Q: What does DFT-r2SCAN give for In2GaAlSb4 (I-4)?
A: The direction-averaged hole mass m_h (harmonic mean) is 0.086 m_e.

Q: What does DFT-PBEsol give for MgHg2BeTe4 (P-4m2)?
A: The lowest zone-center optical phonon frequency (negative if imaginary) is 23.25 cm-1.

Q: What does PBEsol0+SOC give for Mg2AsP7 (P1) ((001)-plane biaxial strain: +2%)?
A: The calculated minimum direct energy gap is 1.822 eV, the ΔE vs. the undeformed cell is 5.779 meV/atom and the ⟨σ_∥⟩ (tension positive) is 2.293 GPa.

Q: What does HISS give for CsLiMgS2 (C2/m)?
A: The calculated electronic band gap is 4.78 eV.

Task: estimate the rev-vdW-DF2 result for LuGeTe3 (P-31m).
Answer: conduction-band effective mass 0.35 m_e

Q: What does DFT-r2SCAN give for VOCl2Br (C2/m) (remark: doubtful)?
A: The conduction-band effective mass is 2.11 m_e.

Q: What does SOGGA give for Sr3PdAs4 (Immm) (+1.2% biaxial strain in the (001) plane)?
A: The density of states N(E) averaged over approximately E_F ± 0.2 eV is 0.294 states/eV per atom, the ΔE vs. the undeformed cell is 1.939 meV/atom and the ⟨σ_∥⟩ (tension positive) is 1.034 GPa.

Q: What does WC give for ScIrRhGa (F-43m)?
A: The density of states N(E) averaged over approximately E_F ± 0.2 eV is 0.165 states/eV per atom and the Fermi velocity averaged over the Fermi surface is 4.563 10⁵ m/s.

Q: What does SCAN give for RbMgAgTe2 (I-4m2) (-0.5% uniaxial strain parallel to [001])?
A: The cell volume per atom is 31.6 A^3/atom.

Q: What does DFT-PBEsol give for Rb3KS2 (P-4m2)?
A: The mean long-wavelength refractive index is 1.802 and the birefringence (n_e − n_o) is 0.001.

Q: What does DFT-PBEsol give for Mg2Zn3O5 (Cm)?
A: The conduction-band effective mass is 0.24 m_e.

Q: What does DFT-r2SCAN give for Mn4GaAl (Cmmm) ((001)-plane biaxial strain: -1.2%)?
A: The cell parameter a is 3.881 Å, the unit-cell parameter b is 8.707 Å, the unit-cell parameter c is 3.959 Å, the mass per unit volume is 7.857 g/cc, the ⟨d_NN⟩ is 2.372 Å and the minimum first-shell distance around Ga is 2.478 Å.

Task: estimate the DFT (LDA) result for HfPd3Zn2 (P4/mmm) (on the lattice of NbPd3Zn2).
Answer: density of states N(E) averaged over approximately E_F ± 0.2 eV 0.377 states/eV per atom

When MgSiO3 (Pbca) is measured, the volume is 10.42 Å³/atom (diffraction).
Task: estimate the revPBE0 result for magnesium metasilicate post-perovskite (Cmcm).
Answer: cell volume per atom 8.2 A^3/atom

Q: What does BEEF-vdW give for LaAgGa2Al (Imm2)?
A: The ΔH_f is -0.45 eV atom⁻¹.

Task: estimate the TM result for NaFeO6Cl (P312).
Answer: maximum local spin moment 1.621 μ_B

Q: What does optB88-vdW give for Al5P2As3 (R3m)?
A: The direction-averaged hole mass m_h (harmonic mean) is 0.295 m_e.

Q: What does PET-OMAD-S (machine-learned potential) give for CuIn2AsTe2 (I-4m2) (remark: without LO-TO splitting)?
A: The highest phonon wavenumber at q = 0 (without LO–TO splitting) is 206 cm-1.

Task: estimate the DFT-r2SCAN result for Ti4Pd3PtGe4 (P-43m).
Answer: direction-averaged hole mass m_h (harmonic mean) 0.731 m_e, largest normal-mode wavenumber at the simulation cell's Brillouin-zone center 280.9 cm-1 and ΔH_mix relative to TiPtGe (F-43m) and TiPdGe (F-43m) 1.119 meV/atom

Q: What does DFT-PBEsol give for Cs2CaI4 (I4/mmm) ((001)-plane biaxial strain: -0.8%)?
A: The lowest zone-center optical phonon frequency (negative if imaginary) is 16.80 cm-1, the direction-averaged optical dielectric constant is 3.280, the mean long-wavelength refractive index is 1.811 and the birefringence (n_e − n_o) is -0.013.

Task: estimate the PBEsol0 result for In3Al2P2Sb3 (R3m).
Answer: calculated minimum direct energy gap 1.005 eV

Task: estimate the DFT-PBEsol result for Na2Pb2S3 (C2/m) (+1.5% uniaxial strain parallel to [001]) (remark: without LO-TO splitting).
Answer: highest phonon wavenumber at q = 0 (without LO–TO splitting) 247 cm-1

Q: What does DFT-PBEsol give for HfMo (Fd-3m)?
A: The lowest zone-center optical phonon frequency (negative if imaginary) is 126.7 cm-1.

Q: What does DFT-PBEsol give for BaScAs (P4/nmm)?
A: The density of states N(E) averaged over approximately E_F ± 0.4 eV is 1.081 states/eV per atom.